Calculations on Y6Cu6InGe2 [C2/m, no. 12] (at 15 GPa) with PET-OMat-S (machine-learned potential) yield a volume of 17 A^3/atom.
Calculations on ZrTi2VC4 [C2/m, no. 12] (-3.6% equibiaxial strain in (001)) with PET-MAD-S 1.6 (machine-learned potential) yield a volume of 10 A^3/atom.
In the lab, C10H2Cl2O2S2 (P21/c) shows a volume of 14.55 Å³/atom (100 K, diffraction). Calculations on C10H2Cl2O2S2 [P2_1/c, no. 14] with rVV10 yield a volume of 14 A^3/atom.
Calculations on Ag2ScTlS4 [I-4, no. 82] with PET-OMat-S (machine-learned potential) yield a volume of 25 A^3/atom.
With SevenNet-0 (machine-learned potential), we obtain for IrRu7 [Fm-3m, no. 225] a volume of 14 A^3/atom.
With r²SCAN, we obtain for Nb5MnRh4 [P4/mmm, no. 123] a volume of 15 A^3/atom.
With HSE06, we obtain for Ca2PdAu3Ga2 [P3m1, no. 156] a volume of 21 A^3/atom.
Calculations on CsNa2TaSe3S [Cm, no. 8] with HSE06 yield a volume of 33 A^3/atom.
With r2SCAN+D3(BJ), we obtain for ZrSeTe [C2/m, no. 12] a volume of 28 A^3/atom.
Calculations on Y3InN2 [P6_3/mmc, no. 194] with TM yield a volume of 19 A^3/atom.
Calculations on In4SnSe8 [R3m, no. 160] with r²SCAN yield a volume of 27 A^3/atom.
Calculations on Np2Pt2Tl [P4/mbm] with PBEsol (remark: not the ground state) yield a volume of 22 A^3/atom.